First-principles data

With r²SCAN, we obtain for lithium disilicate [Pbcn] an average volume per atom of 11.0 Å3/atom. Measurements on it find a volume of 11.06 Å³/atom (diffraction). With r²SCAN, we obtain for ScBa2SbO6 [Fm-3m] a compression modulus of 154 GPa. Calculations on Mg2Mo3O8 [P63mc] with PBE0 yield a magnetic moment of 0.00 μB/atom. With Boltzmann equation in r²SCAN+rVV10, we obtain for MoB2S4 [R3m] (temperature: 300) a mean fractional phonon linewidth ⟨Γ/ω⟩ at T = 300 K from vdW-corrected r²SCAN of 0.2 % and an off-diagonal fraction κ_OD/κ_L at 300 K (BTE, r2SCAN) of 0.00 %. With r²SCAN with independent particles and HSE06's gap, where absorption reaches 1 per μm, we obtain for NbZnMgLaN4 [P1] (remark: by direct transitions alone, 0.54 eV above the indirect gap) an E(α = 1 μm⁻¹) of 3.52 eV. With r²SCAN+rVV10, we obtain for ordered K0.5Na0.5GaBiSb3 [Pmn21] a modulus of rigidity of 17 GPa and a Young's modulus of 42 GPa. Calculations on ReMo2WK2O12 [R-3m] (spin-orbit: if heavy) with Ziman's formula (on r²SCAN's electron-phonon coupling, with PBEsol's spin-orbit correction) yield a temperature coefficient of the phonon-limited resistivity at 300 K of 0.512 % per K. Calculations on Pd4Lu5La3 [Pmm2] with r²SCAN yield a frequency of the highest optical mode at q = 0 neglecting LO–TO splitting of 164 cm⁻¹, a frequency of the lowest-lying optical mode of 26 cm⁻¹ and a La vibrational wavenumber (in phase with its own images) of 65 cm⁻¹.